Simulation summary

According to RS-DDH, Sr4TiSnO8 in C2/m has a calculated direct gap E_g,dir of 5.783 eV. According to HSE06 hybrid DFT, bromellite (BeO) (shear strain of +4.5% between the [1-100] and [11-20] directions) has a calculated direct gap E_g,dir of 9.466 eV. When unstrained BeO (P63mc) is measured, the band gap is 10.6 eV. At the HSE06 hybrid DFT level, CaCdO2 in #166 shows a calculated direct gap E_g,dir of 3.838 eV and a hole effective mass (harmonic mean over directions) of 0.785 m₀. In experiments on Cd0.5Ca0.5O (alloy, Fm-3m), the optical gap is 2.83 eV. At the r2SCAN+rVV10+SOC level, Au2CdSiSeTe3 in Cm shows a calculated direct gap E_g,dir of 0.325 eV. At the EV93 level, YSc2InN4 in #119 (-2.4% biaxial strain in (001), no Poisson relaxation) shows a calculated direct gap E_g,dir of 0.917 eV. According to r2SCAN meta-GGA, Ga2AlN3 in #156 (+2% uniaxial strain parallel to [0001]) has a calculated direct gap E_g,dir of 2.606 eV. When Ga2AlN3 (alloy, P63mc) is measured, the band gap is 4.09 eV (film, photoluminescence peak). According to LDA+SOC, As2Se3 in #164 (pressurized to 2 GPa) has a calculated direct gap E_g,dir of 0.308 eV. Experiment gives As2Se3 (phase not stated) at ambient pressure a smallest direct gap of 2.2 eV (single crystal, optical absorption and photoconduction). According to PBEsol+D3, Se2Cl in C2/m has a calculated direct gap E_g,dir of 0.969 eV. According to GW (G0W0 from r2SCAN), Sc2InAlN4 in #10 (+3.6% uniaxial strain parallel to [100]) has a calculated direct gap E_g,dir of 2.734 eV. At the DFT (PBEsol) level, pyrite-type PtAs2 shows a calculated direct gap E_g,dir of 1.004 eV. According to RS-DDH, SrCaNI in #164 has a calculated direct gap E_g,dir of 3.349 eV. At the HSE06 hybrid DFT level, FeAl3 in #136 shows a calculated direct gap E_g,dir of 1.361 eV. At the PBEsol0 level, ordered In0.5Ga0.5Sb in #156 shows a calculated direct gap E_g,dir of 0.700 eV. In the lab, In0.5Ga0.5Sb (alloy, F-43m) shows a band gap of 0.43 eV. According to HSE06 hybrid DFT, Tl2ZrF6 in P-3m1 (at 2.5 GPa) has a calculated direct gap E_g,dir of 6.200 eV. At the HSE06 hybrid DFT level, CaSF in C2/m shows a calculated direct gap E_g,dir of 3.145 eV. According to DD-r2SCANH+SOC, BeHg2Zn2Te5 in #160 has a calculated direct gap E_g,dir of 0.935 eV. According to HSE06 hybrid DFT, CdZn5Te6 in #25 has a calculated direct gap E_g,dir of 2.055 eV. At the HSE06 hybrid DFT level, Ga2B4N3P3 in C222 shows a calculated direct gap E_g,dir of 1.237 eV. According to HSE06 hybrid DFT, HgTe in #154 (biaxially strained by +2% in the (11-20) plane) has a calculated direct gap E_g,dir of 1.692 eV, an energy difference ΔE with respect to the unstrained lattice of 1.407 meV atom⁻¹ and an average in-plane stress (tensile positive) of 0.365 GPa. Experimentally, unstrained HgTe (zincblende, F-43m) has a band gap of 0.0 eV (298 K, zero-gap, direct). At the r2SCAN meta-GGA level, PtPbF6 in #148 (constrained to the PdPbF6 lattice) shows a calculated direct gap E_g,dir of 2.982 eV. At the HSE06 hybrid DFT level, Cd3HgS4 in R3m shows a calculated direct gap E_g,dir of 1.458 eV. At the HSE06 hybrid DFT level, Mg4ZnO5 in I4/m (+1.5% biaxial strain in the (100) plane, other dimensions held) shows a calculated direct gap E_g,dir of 5.415 eV. At the PBEsol+D3(BJ) level, wurtz-kesterite Ag2ZnSiS4 shows a calculated direct gap E_g,dir of 2.078 eV. In the lab, Ag2ZnSiS4 (Pc) shows an optical gap of 3.28 eV. At the DD-r2SCANH level, CsBaIrH6 in F-43m shows a calculated direct gap E_g,dir of 5.548 eV. According to DFT-LDA, HgZnSe2 in P-4m2 (at 3 GPa) (remark: doubtful: the gap is so narrow that the bands may be crossed or inverted) has a calculated direct gap E_g,dir of 0.086 eV. According to HSE06 hybrid DFT, ScInZnSe3 in #63 (biaxially strained by -1% in the (010) plane) has a calculated direct gap E_g,dir of 2.079 eV, an energy difference ΔE with respect to the unstrained lattice of 1.368 meV atom⁻¹ and an average in-plane stress (tensile positive) of -0.880 GPa. According to DD-RSH-CAM, hexagonal La2O3 in #164 (-3% uniaxial strain parallel to [11-20]) has a calculated direct gap E_g,dir of 6.643 eV. In experiments on La2O3 (C-form, Ia-3), the optical gap is 5.6 eV (film, onset of strong absorption, UV absorption edge). According to optB86b-vdW, SrThBr6 in #12 has a calculated direct gap E_g,dir of 3.877 eV. According to DFT (PBEsol), AuGaI4 in #82 (constrained to the AgGaI4 lattice) has a calculated direct gap E_g,dir of 1.793 eV. At the HSE06 hybrid DFT level, MgCd2S3 in P3m1 (-3% biaxial strain in the (0001) plane) shows a calculated direct gap E_g,dir of 2.452 eV. According to HSE06 hybrid DFT, Ga2PBi in I-42d has a calculated direct gap E_g,dir of 0.412 eV. At the DFT (PBEsol) level, wurtzite CdS in P63mc (+2% uniaxial strain along [0001]) shows a calculated direct gap E_g,dir of 1.021 eV. Experiment gives unstrained CdS (P63mc) a band gap of 2.42 eV (bulk).